DFT results

compound, symmetry, method, remark, result, experiment
rhombohedral NaAgTiWO₆, "R3, no. 146", PBE, -, mean electronic relative permittivity 6.438; long-wavelength refractive index (mean over directions) 2.537, -
cubic ZnAl₂S₄, "Fd3̄m, no. 227", PBEsol, -, mean electronic relative permittivity 6.525; long-wavelength refractive index (mean over directions) 2.554; birefringence (extraordinary less ordinary index) 0.000, -
orthorhombic Sn₂SiGeO₈, "Pmmm, no. 47", PBEsol, doubtful, mean electronic relative permittivity 4.426; long-wavelength refractive index (mean over directions) 2.104, -
tetragonal ordered Sn₀.₅Ge₂.₅N₄, "I4̄, no. 82", PBEsol, -, mean electronic relative permittivity 6.191; long-wavelength refractive index (mean over directions) 2.488, -
cubic CsKCd₂Cl₆, "Fm3̄m, no. 225", PBEsol, -, mean electronic relative permittivity 3.439; long-wavelength refractive index (mean over directions) 1.855; birefringence (extraordinary less ordinary index) 0.000, -
hexagonal AlGa₂B₃N₃As₃, "P6̄2m, no. 189", PBE+D3(BJ), doubtful, mean electronic relative permittivity 12.43; long-wavelength refractive index (mean over directions) 3.526, -
Na7LiO4, P-43m, PBE, -, mean electronic relative permittivity 3.192; long-wavelength refractive index (mean over directions) 1.787; birefringence (extraordinary less ordinary index) 0.000, -
tetragonal SrTiO₃, "P4mm, no. 99", PBE, -, mean electronic relative permittivity 5.999; long-wavelength refractive index (mean over directions) 2.449, "SrTiO3 (cubic, Pm-3m): refractive index = 2.4082 (at 589 nm); SrTiO3 (perovskite, Pm-3m): electronic permittivity = 5.2"
trigonal B₆AsP₂Sb₃, "P31m, no. 157", PBE, doubtful, mean electronic relative permittivity 10.46; long-wavelength refractive index (mean over directions) 3.235, -
Li9Bi2Sb, Immm, PBEsol, doubtful, mean electronic relative permittivity 11.61; long-wavelength refractive index (mean over directions) 3.407, -
Be4Se3S, P-43m, PBEsol, -, mean electronic relative permittivity 5.954; long-wavelength refractive index (mean over directions) 2.440; birefringence (extraordinary less ordinary index) 0.000, -
cubic ordered Cs₀.₂₅Rb₀.₇₅F, "Pm3̄m, no. 221", PBEsol, -, mean electronic relative permittivity 2.220; long-wavelength refractive index (mean over directions) 1.490; birefringence (extraordinary less ordinary index) 0.000, -
ThGeO4, I41/amd, r2SCAN, -, mean electronic relative permittivity 3.724; long-wavelength refractive index (mean over directions) 1.930; birefringence (extraordinary less ordinary index) 0.077, "refractive index = 1.954 (at 589 nm, along c, polarizing microscope)"
ilmenite-type LiTaO₃, -, PBEsol, -, mean electronic relative permittivity 4.226; long-wavelength refractive index (mean over directions) 2.056; birefringence (extraordinary less ordinary index) -0.360, "LiTaO3 (R3c): electronic permittivity = 4.527 (single crystal, along c, 300 K, polarized infrared reflectivity), refractive index = 2.1834 (single crystal, at 600 nm), size of the birefringence = 0.002 (stoichiometric, negative sign)"
trigonal KNaTeO₃, "P3, no. 143", PBEsol, -, mean electronic relative permittivity 3.118; long-wavelength refractive index (mean over directions) 1.766; birefringence (extraordinary less ordinary index) -0.084, -
orthorhombic Al₃As₂P, "Cmc2₁, no. 36", PBE, -, mean electronic relative permittivity 9.043, -
tetragonal CsRb₃Br₂I₂, "I4mm, no. 107", PBEsol, -, mean electronic relative permittivity 3.240; long-wavelength refractive index (mean over directions) 1.800; birefringence (extraordinary less ordinary index) -0.009, -
tetragonal Zr₂SiGeO₈, "I4̄, no. 82", PBEsol, -, mean electronic relative permittivity 4.758; long-wavelength refractive index (mean over directions) 2.181; birefringence (extraordinary less ordinary index) -0.037, -
cubic ZnSe, -, PBEsol, doubtful, mean electronic relative permittivity 7.513; long-wavelength refractive index (mean over directions) 2.741, "electronic permittivity = 5.9, refractive index = 2.41 (mid-infrared)"
Y2ScAlN4, Cm, PBE, -, mean electronic relative permittivity 6.398; long-wavelength refractive index (mean over directions) 2.529, -
cubic ordered ZnSe₀.₂₅S₀.₇₅, "P4̄3m, no. 215", PBEsol, -, mean electronic relative permittivity 6.387; long-wavelength refractive index (mean over directions) 2.527; birefringence (extraordinary less ordinary index) 0.000, -
Sc2Cd2InGaC4, I-42m, PBE, doubtful, mean electronic relative permittivity 13.48; long-wavelength refractive index (mean over directions) 3.671, -
triclinic ordered Hf₀.₇₅Zr₀.₂₅S₂, "P1, no. 1", PBEsol, doubtful, mean electronic relative permittivity 12.42; long-wavelength refractive index (mean over directions) 3.524, -
Li4Mg4As3P, P-43m, PBEsol, doubtful, mean electronic relative permittivity 7.678; long-wavelength refractive index (mean over directions) 2.771, -